Computed values

compound, symmetry, case, functional, remark, result, expt.
hexagonal Pd₆AlSn₂, P6̄2m, -, r2SCAN meta-GGA, -, formation energy -0.63 eV/atom, -
monoclinic Rh₂P₂SeS, P2₁, -, BEEF-vdW, -, "median optical transition energy 2.945 eV; energy of mixing ΔE_mix (reference states: RhPSe and RhPS, both in space group P213) 14.25 meV atom⁻¹", -
tetragonal WB, -, -, DFT (PBEsol), -, formation energy -0.43 eV/atom, "formation enthalpy = -66.1 kJ/mol (tetragonal, 298 K)"
Zr4AgZn, P4/mmm, -, DFT (PBEsol), -, electronic density of states near the Fermi level (within about 0.2 eV) 0.829 states/eV per atom; modulus of rigidity (Hill average) 39.52 GPa; polycrystalline Young's modulus (Hill) 105.9 GPa; elastic stiffness c11 158.5 GPa; elastic stiffness c12 68.18 GPa; elastic stiffness c13 102.6 GPa, -
Sr3CaSe4, Pm-3m, -, DFT (PBEsol), -, incompressibility 47 GPa, -
monoclinic Sc₄ZrRh(110) surface, C2/m, film thickness 6.3 Å, DFT (PBEsol), -, electronic density of states near the Fermi level (within about 0.2 eV) 1.168 states/eV per atom, -
In7Sn2, P-31m, -, MS-PBEl, doubtful, electronic density of states near the Fermi level (within about 0.4 eV) 0.460 states/eV per atom, -
orthorhombic Y₂PdAuAl₄(010) surface, Amm2, film thickness 4.3 Å, HSE06 hybrid DFT, -, calculated band gap 0.00 eV, -
YIrSn, Pnma, "(001) surface, 8.0 Å film", DFT (PBEsol), doubtful, electronic density of states near the Fermi level (within about 0.2 eV) 0.618 states/eV per atom, -
monoclinic CrPd₃Au, C2/c, -, HSE06 hybrid DFT, not the ground state; doubtful: it includes the strain energy of another functional's geometry, formation energy -0.21 eV/atom, -
tetragonal AuO, I4₁/a, "S incorporated on the O sublattice (S_O), substitution level 1/16", HSE06 hybrid DFT, -, calculated largest spacing between adjacent energy levels near the Fermi level 1.174 eV; calculated HOMO-LUMO energy gap ΔE_HL 1.174 eV, -
trigonal AuPd₂InSn₂(112̄0) surface, P3̄m1, film thickness 6.8 Å, r2SCAN meta-GGA, -, vacuum work function 4.46 eV, -
EuPt2, Fd-3m, -, vdW-DF-cx+U+SOC, -, electronic density of states near the Fermi level (within about 0.4 eV) 0.633 states/eV per atom; maximum site-projected spin moment 6.707 Bohr magnetons; maximum absolute site-resolved orbital moment m_orb 0.063 Bohr magnetons, "ordered moment = 7 μB (single crystal, for Eu, magnetization)"
InGa2AlO6, C2/c, "(100) surface, 9.3 Å film", sX-LDA, -, ionisation energy 8.55 eV, -
rhombohedral Ti₂Au₂C(112̄0) surface, R3̄m, film thickness 10.6 Å, r2SCAN meta-GGA, -, average nearest-neighbor distance ⟨d_NN⟩ 2.329 Å; height difference between the highest and lowest nuclei in the film 9.142 Å; min. internuclear distance 1.967 Å, -
MgFeBi2O6, R3, "Li substituting for Mg, 1 in 4", r2SCAN meta-GGA, doubtful, substitution energy 2.32 eV, -
tetragonal Ti₃Se, I4̄, -, SevenNet-l3i5 (machine-learned potential), -, formation energy -0.72 eV/atom, -
tetragonal ScMnGe(100) surface, P4/nmm, film thickness 9.5 Å, DFT-LDA, -, electronic density of states near the Fermi level (within about 0.2 eV) 1.012 states/eV per atom; electron spin polarization in an energy window around E_F -13.34 %; maximum site-projected spin moment 2.394 Bohr magnetons, -
WAl12, Im-3, "Si substituting for W, 1 in 4", r2SCAN meta-GGA, -, electronic density of states near the Fermi level (within about 0.4 eV) 0.308 states/eV per atom, -
monoclinic Pd₄CuIn, C2/m, "Li incorporated on the Pd sublattice (Li_Pd) (next to 2 Cu, 3 In and 7 Pd), substitution level 1/24", HSE06 hybrid DFT, -, substitution energy -0.52 eV, -
tetragonal YAgS₂, P4̄2₁m, "neutral Y monovacancy (V_Y), 32 atoms per supercell", DFT (PBEsol), "doubtful: the moment doesn't fit the electron count, so bands are partly filled on this k-mesh", total magnetization of the cell 0.724 Bohr magnetons; maximum site-projected spin moment 0.066 Bohr magnetons, -
tetragonal PbO, P4/nmm, "Ta incorporated on the Pb sublattice (Ta_Pb), 12.5% Ta substitution", HSE06 hybrid DFT, doubtful, calculated largest spacing between adjacent energy levels near the Fermi level 0.842 eV, "undoped PbO (tetragonal alpha-PbO (litharge), P4/nmm): band gap = 1.8 eV (single crystal, reflectivity)"
Ni, -, "substitutional Pb impurity (Pb_Ni), substitution level 1/27", DFT-LDA, doubtful: it includes the strain energy of another functional's geometry, substitution energy 1.27 eV, -
TaNb2Mo3, Cmmm, "(010) surface, 4.6 Å film", HISS+SOC, -, calculated band gap 0.00 eV, -
Be4Si4SbNAs6, P1, -, evGW@r²SCAN, -, calculated band gap 0.65 eV, -
monoclinic wolframite-type CuWO₄(001) surface, -, film thickness 5.0 Å, HSE06 hybrid DFT, not the ground state, average nearest-neighbor distance ⟨d_NN⟩ 1.784 Å; height difference between the highest and lowest nuclei in the film 5.269 Å; min. internuclear distance 1.749 Å, -
CoPd2Ni5, C2/m, -, EAM (force field), -, V/N 12.3 Å³/atom, -
monoclinic SrCa₅S₆, C2/m, "P incorporated on the S sublattice (P_S) (site 2 of 2), substitution level 1/24", r2SCAN meta-GGA, doubtful: two programs disagree under PBEsol, maximum site-projected spin moment 0.608 Bohr magnetons, -
monoclinic Rb₂CuAgZn₂S₄, C2/m, -, r2SCAN meta-GGA, -, "energy of mixing ΔE_mix (reference states: RbAgZnS₂ and RbCuZnS₂, both in space group Cmme) -0.971 meV atom⁻¹", -
orthorhombic PdAg₅(100) surface, Cmmm, film thickness 6.1 Å, HSE06 hybrid DFT, doubtful: it includes the strain energy of another functional's geometry, surface energy per unit area 0.95 J m⁻², -
Hf4CuZn3, P4/mmm, "(110) surface, 9.1 Å film", BEEF-vdW, doubtful: it includes the strain energy of another functional's geometry, surface energy per unit area 1.81 J m⁻², -
tetragonal CuFeSb(100) surface, P4/nmm, film thickness 5.8 Å, DFT (PBEsol), -, magnetic moment per atom 0.79 μB/atom, -